DFT results

[HSE06] nitrosyl hexafluorophosphate [#7]: calculated Eg^dir = 4.84 eV
[phonons at Γ and the response to a field (r²SCAN+rVV10)] AgAuSiSe3 [#14]: relative permittivity εr (static, AMSET input) = 8.9, effective polar-mode energy Epo = 12 meV
[r²SCAN, from the optical spectrum] Hf3C2N [P-3m1]: free-carrier plasma frequency ωp = 5.46 eV
[r²SCAN] NiCrO2 [P21/m]: incompressibility = 178 GPa
[PBEsol] Ba2Nd7P6 [R-3m]: incompressibility = 41 GPa
[r²SCAN] KMgAsO4 [#173]: elastic shear modulus = 20 GPa, Young's modulus = 51 GPa
[r²SCAN] TiNiPd2 [#63]: total magnetic moment per atom = 0.00 μ_B/atom
[PBEsol] BaAg9(001) surface [#12]: surface energy γ = 0.74 J/m2
[r²SCAN] Zr6ReOs2 [I4/mcm], (103) surface: electron work function = 3.90 eV
[r²SCAN] LiCuSe [#216]: cell volume per atom = 16.3 Å3/atom
[HSE06] Sc2(CHN2)(CH2O2N)(OH)2F2 [#1]: calculated Eg^dir = 5.06 eV, volumetric mass density = 2.15 g/cc
[a learned potential, at 300 K with vibrations, on a structure that the potential relaxed and DFT didn't] titanium nickelide [#227]: finite-temperature volume V at 300 K (MLIP, vibrations included) = 13.77 Å3/atom; vs observed: TiNi (P21/m): volume = 13.69 Å³/atom (diffraction)